D022 Ni3V by B3LYP -> volume 11 Å³/atom; vs measured: volume = 11.31 Å³/atom (diffraction)
cuprostibite (Cu2Sb) by rVV10 -> volume 17 Å³/atom; vs measured: volume = 16.28 Å³/atom (diffraction)
Y2C electride in R-3m, No. 166 by r2SCAN0 -> volume 23 Å³/atom; vs measured: volume = 22.71 Å³/atom (diffraction)
CuN3 in I41/a by HSE06+D3 -> volume 13 Å³/atom
wurtzite MgTe by B3LYP -> volume 35 Å³/atom; vs measured: volume = 33.00 Å³/atom (diffraction)
CuMg2 in Fddd, No. 70 by r2SCAN -> volume 18 Å³/atom; vs measured: volume = 18.22 Å³/atom (diffraction)
Nb2Rb3AsSe11 in Cc, No. 9 by PBE -> volume 32 Å³/atom; vs measured: volume = 29.12 Å³/atom (diffraction)
MoNa3O4Cl in P4/nmm, No. 129 by r2SCAN0 -> volume 16 Å³/atom; vs measured: volume = 16.66 Å³/atom (296 K, diffraction)
OsSe2 in Pa-3 by vdW-DF2 -> volume 20 Å³/atom; vs measured: volume = 17.52 Å³/atom (diffraction)
Ruddlesden-Popper Zr2Ba3S7 in P4_2/mnm, No. 136 by r2SCANh -> volume 27 Å³/atom; vs measured: volume = 26.32 Å³/atom (153 K, diffraction)
cubic Laves phase Pt2La by RPBE -> volume 21 Å³/atom; vs measured: volume = 19.63 Å³/atom (diffraction)
Al3Pd2Sm in P6/mmm, No. 191 by r2SCAN -> volume 18 Å³/atom; vs measured: volume = 17.76 Å³/atom (diffraction)